Simulation summary

| Crystal | Symmetry | System | Theory | Remark | Result | measured |
|---|---|---|---|---|---|---|
| CsFe2Bi2 | I4/mmm | - | PET-OMat-S (machine-learned potential) | - | mean atomic volume 27.0 Å3/atom | - |
| Mn3Ga | Fm-3m | - | LDA (VWN) | not the ground state | density of electronic states g(E) within roughly 0.2 eV on either side of the Fermi level 1.449 states/eV per atom; average electron speed at the Fermi level 1.416 10⁵ m/s; spin polarization near the Fermi level 56.72 %; largest local spin magnetic moment μ_spin 2.897 μB | Mn3Ga (I4/mmm): ordered moment = 3 μB (powder, for Mn, neutron diffraction) |
| V3Cr3Ge2 | R32 | - | DFT-PBEsol | - | mean atomic volume 12.2 Å3/atom | - |
| CaYSe2 | R-3m | (0001) in-plane biaxial strain of +1.5% | DFT (LDA) | - | mean atomic volume 23.5 Å3/atom | - |
| Mg2Sn3ZnO6 | Pm | - | r2SCAN+rVV10 | - | calculated direct gap E_g,dir 1.619 eV | - |
| CoAg | P2_1/m | - | HISS | doubtful: it relaxed to a cell whose proportions differ from the given one's by over 8% | calculated band gap 0.00 eV | - |
| TiWCo6 | Fm-3m | - | PET-OMat-S (machine-learned potential) | - | arithmetic mean of the Voigt and Reuss shear moduli 123.0 GPa; modulus of elasticity (Hill average) 309.2 GPa; C11 312.3 GPa; C12 162.0 GPa; C44 171.1 GPa; ν (Hill average) 0.257 | - |
| antimonyl iodide | P4/nmm | - | r2SCAN+D3(BJ) | - | mean atomic volume 23.0 Å3/atom | - |
| B4 zinc oxide | - | (10-10) in-plane biaxial strain of +2.4% | Tersoff (force field) | - | mean atomic volume 12.1 Å3/atom | unstrained ZnO (P63mc): volume = 11.90 Å³/atom (293 K, diffraction) |
| Be2ZnCd2SSe4 | Cc | P1-type order, 58% pairs of dissimilar atoms | PBEsol0 | - | calculated band gap 3.17 eV | - |
| Ti3AsO2 | P-3m1 | - | DFT-r2SCAN | - | mean atomic volume 11.9 Å3/atom | - |
| Na4SeO5 | I4 | - | EV93 | - | electron band mass 0.58 m_0 | - |